PET-OMat-S (machine-learned potential) gives Ti3AuN (space group Pm-3m) an average volume per atom of 14.2 Å³/atom.

r2SCAN+D3(BJ)-ATM gives ScGaAl2N4 (space group P3m1) ([0001] axis strained uniaxially by -1%) an average volume per atom of 11.5 Å³/atom.

r2SCAN meta-GGA gives ZrZnGa2 (space group P4/mmm) (at 1.5 GPa) an average volume per atom of 16.3 Å³/atom.

r2SCAN+D3(BJ) predicts that Mg3AlGaSe6 (space group R3m) ([1-100] axis strained uniaxially by +3%) has an energy difference ΔE with respect to the unstrained lattice of 3.427 meV per atom and a σ_uniaxial (tensile > 0) of 1.507 GPa.

HSE06 hybrid DFT gives LaAgTe2 (space group P2_12_12_1) a computed band gap of 1.67 eV.

optPBE-vdW gives PtGe2 (platinum digermanide) (space group Pnnm) an average volume per atom of 18.6 Å³/atom. In experiments on it, the volume is 17.39 Å³/atom (diffraction).

DFT (PBEsol) gives Zr3Ga (space group P6_3/mmc) an average DOS within approximately ±0.2 eV of the Fermi level of 0.901 states/eV per atom.

LDA (VWN) gives HfNb2Mn3 (space group P4/mmm) an average DOS within approximately ±0.2 eV of the Fermi level of 0.791 states/eV per atom and a maximum local spin moment of 0.000 Bohr magnetons.

r2SCAN meta-GGA predicts that Cs2KLa3TeSe5 (space group Cm) has a low-frequency dielectric constant of 12.7.

r2SCAN+D4 predicts that H2AlBr5 (space group P1) has an average volume per atom of 27.8 Å³/atom.

r2SCAN+D3(BJ) predicts that Ca3AsBr3 (space group Pm-3m) has a low-frequency dielectric constant of 9.6.

r2SCAN+rVV10 predicts that CoNi2Ga (space group P4/mmm) has an average DOS within approximately ±0.2 eV of the Fermi level of 0.578 states/eV per atom, a ⟨vF⟩ of 2.873 10⁵ m/s, a spin polarization near the Fermi level of -62.89 % and a maximum local spin moment of 1.783 Bohr magnetons.

PBEsol+SOC gives TaRu2Ag (space group I-4m2) an average DOS within approximately ±0.2 eV of the Fermi level of 1.241 states/eV per atom.

r2SCAN+rVV10 gives Sc3Pd2Cu (space group P4/mmm) an average volume per atom of 17.4 Å³/atom.

MS-PBEl gives Rb2Cd2F4BrCl (space group I4mm) a mixing enthalpy with respect to P4mm RbCdF2Cl and P4mm RbCdF2Br of 2.039 meV per atom.

evGW0@r2SCAN predicts that In8NP7 (space group P-4m2) has a computed minimum vertical band gap of 0.429 eV.

r2SCAN+SOC gives TaRu (space group Pnma) an average volume per atom of 15.9 Å³/atom. In experiments on TaRu (P4/mmm), the volume is 15.37 Å³/atom (diffraction).

r2SCAN meta-GGA predicts that InAlTe2 (space group I4/mcm) has an average volume per atom of 31.3 Å³/atom.

DFT (PBEsol) predicts that Y3Ru2Ni (space group P4/mmm) (remark: doubtful) has an average DOS within approximately ±0.2 eV of the Fermi level of 0.428 states/eV per atom.

rVV10 gives ZnWSe4 (space group C2/c) (at 1.5 GPa) an average volume per atom of 24.8 Å³/atom.

rVV10 predicts that HfSe3 (hafnium triselenide) (space group P2_1/m) (-1% (001) biaxial strain) has an average volume per atom of 24.1 Å³/atom.

HSE06 hybrid DFT predicts that CdCo2P2 (space group I4/mmm) (-0.75% (100) biaxial strain) has an average volume per atom of 12.8 Å³/atom.

GFN1-xTB (tight binding) gives Al2Ga2SbAs3 (space group Pmm2) an average volume per atom of 23.9 Å³/atom.

r2SCAN meta-GGA predicts that Pt4Si3Ge (space group Pm) ([001] axis strained uniaxially by -2%) has an average DOS within approximately ±0.2 eV of the Fermi level of 0.222 states/eV per atom, an energy difference ΔE with respect to the unstrained lattice of 3.757 meV per atom and a σ_uniaxial (tensile > 0) of -3.859 GPa.

TM gives PdIn (space group Pm-3m) an average volume per atom of 17.2 Å³/atom.

DFT (PBEsol) gives Mn2FeGe (space group P4/mmm) an average volume per atom of 11.6 Å³/atom.

optB88-vdW gives BaPdZn2 (space group R-3m) an average DOS within approximately ±0.2 eV of the Fermi level of 0.599 states/eV per atom, a ⟨vF⟩ of 5.010 10⁵ m/s, a Hill shear modulus of 20.46 GPa, a VRH-averaged elastic modulus E of 54.82 GPa, a C11 of 104.6 GPa and a C12 of 50.22 GPa.

SOGGA predicts that MnPt5 (space group Cmmm) has an average DOS within approximately ±0.2 eV of the Fermi level of 1.052 states/eV per atom, a spin polarization near the Fermi level of 22.73 % and a maximum local spin moment of 3.630 Bohr magnetons.

r2SCAN+D4 predicts that K2TeSOF4 (space group Cm) (remark: doubtful: it includes the strain energy of another functional's geometry) has a ΔHf of -2.02 eV atom⁻¹.

HSE06 hybrid DFT gives B2 TiRu ([111] axis strained uniaxially by -1.5%) a lowest optical-branch frequency at the BZ center (negative for an imaginary mode) of 231.2 1/cm.

HSE06 hybrid DFT predicts that K2PtS2 (space group Cmc2_1) has a computed band gap of 2.45 eV.

DFT (PBEsol) predicts that CdZnSSe (space group Pmm2) (+2.4% (001) biaxial strain) has a computed band gap of 0.91 eV. Experiment gives Cd0.5Zn0.5S0.5Se0.5 (wurtzite, P63mc) a band gap of 2.45 eV (film, 300 K, optical transmission).